Calculated properties

CaBeO2 (I-42d, #122) was studied in r2SCAN, where its formation energy equals -2.91 eV per atom. CaRh6Si3As (P-6m2, #187) was studied in r2SCAN, where its crystallographic density Dx equals 8.39 g cm⁻³, its signed distance to the hull of all other phases (positive above) equals 56 meV/atom, its E_coh equals 5.54 eV per atom and its electronic DOS g(EF) equals 0.33 per eV per atom. Within PBEsol+DMFT at 600 K with a fixed double counting, Mn3Co4Ge (I4/mmm, #139) is found to have a percentage of magnetic-ion-derived states at the poorer edge of the DMFT gap Eg, reported as 0 if Eg is zero or set by a wide band of 0.00 %. LaPS (Pnma, #62) was studied in a photovoltaic cell's simulation (drift-diffusion, with HSE06's gap and AMSET on r²SCAN's bands), where its PCE under a 520 nm laser equals 7.5 %, its fill factor (FF) under a 520 nm laser equals 62 %, its Jsc/Pin (520 nm laser) equals 395 mA/W and its open-circuit voltage under 520 nm laser illumination equals 0.31 V. Within r2SCAN, the (101) surface of Co3In2Sn2 (Immm) is found to have a WF of 4.65 eV. In experiments on Fe2O3 (R-3c), the formation enthalpy is -825.5 kJ/mol (298 K). Within r²SCAN+U, alpha-diiron trioxide (R-3c, #167) is found to have a formation energy of -1.70 eV per atom. SrNi2Ge (P6_3/mmc, #194) was studied in r2SCAN, where its formation energy equals -0.41 eV per atom. The (11-24) surface of PbTe (P63/mmc) was studied in r²SCAN+rVV10, where its specific surface energy equals 0.40 J/m². calcium nitride chloride (R-3m, #166) was studied in r2SCAN, where its compression modulus equals 65 GPa. Within r2SCAN, Co3Ga2Ge2 (Immm, #71) is found to have a magnetic moment of 0.21 μB per atom. Sr3Al2As4 (C2/c) was studied in diffusion Monte Carlo on cohesion (with LDA's fixed nodes, against r²SCAN+rVV10), where its diffusion Monte Carlo correction to the cohesive energy equals -0.22 eV per atom. Within HSE06, Cu2Al2Se3S (C2, #5) is found to have a calculated Eg of 2.47 eV. Measurements on Cu3Mo2O9 (P21/m) find an ordered moment of 0.57 μB (monoclinic P2_1/m, for Cu, 1.6 K, neutron powder diffraction). Cu3Mo2O9 (P2_1/m, #11) was studied in r2SCAN, where its max. atomic moment equals 0.69 μB, its magnetic polarization J equals 0.00 T and its FM stabilisation energy against the most favourable competing order equals -19 meV per magnetic atom. Within HSE06, LaAgZnAs2 (P2_1/m, #11) is found to have a calculated smallest direct band-gap energy Eg,dir of 0.69 eV. Within r2SCAN, YHgIn (P6_3mc, #186) is found to have a calculated Eg of 0.00 eV. The (11-26) surface plane of PbCdF6 (R-3, #148) was studied in r2SCAN, where its specific surface energy equals 0.52 J/m². Within r2SCAN, the (101) surface plane of strontium zincate (Pnma, #62) is found to have an ionization potential of 4.26 eV. Li4Ge3 (Immm) was studied in r2SCAN, where its crystallographic density Dx equals 3.79 g cm⁻³, its signed distance to the hull of all other phases (positive above) equals 51 meV/atom and its electronic DOS g(EF) equals 0.25 per eV per atom. Within r2SCAN, the (201) surface of RbNaZn3O4 (Cm) is found to have a specific surface energy of 0.61 J/m². Within r²SCAN+rVV10, the (111) surface plane of LaBiF6 (Amm2, #38) is found to have a specific surface energy of 0.72 J/m². Within r²SCAN+rVV10, Hg2P2O7·2H2O (P-1) is found to have a crystallographic density Dx of 5.51 g cm⁻³, a signed distance to the hull of all other phases (positive above) of 4 meV/atom and an E_coh of 4.07 eV per atom. Within r2SCAN, the (0001) surface plane of RbBaI3 (R-3, #148) is found to have a specific surface energy of 0.08 J/m². HgBeTe2 (I-42d, #122) was studied in r²SCAN+rVV10, where its crystallographic density Dx equals 6.97 g cm⁻³, its signed distance to the hull of all other phases (positive above) equals 13 meV/atom and its E_coh equals 2.71 eV per atom. SnP2S6 (R3, #146) was studied in r²SCAN+rVV10, where its magnetic moment equals 0.00 μB per atom. SrNiGe2 (Cmcm, #63) was studied in r2SCAN, where its atomic volume equals 19.7 Å3/atom. Cu4P3Se4 (P-1, #2) was studied in r2SCAN, where its formation energy equals -0.19 eV per atom. Within r2SCAN, the (011) surface plane of HfFeAl (Cmcm, #63) is found to have a WF of 3.82 eV. Au2GaAlS4 (I-4, #82) was studied in HSE06, where its calculated Eg equals 1.47 eV. The (152) surface of GaAl4Sb5 (Imm2) was studied in r2SCAN, where its specific surface energy equals 0.64 J/m². Within HSE06, β-dimagnesium diphosphate (C2/m, #12) is found to have a calculated Eg of 7.50 eV. Within r2SCAN, Na2(BH4)Br (R3m) is found to have a crystallographic density Dx of 2.19 g cm⁻³ and an E_coh of 3.11 eV per atom. Within AFQMC on cohesion (against r²SCAN), chalcopyrite BeSnAs2 (I-42d) is found to have a cohesive energy correction ΔE_coh from AFQMC of 0.03 eV per atom.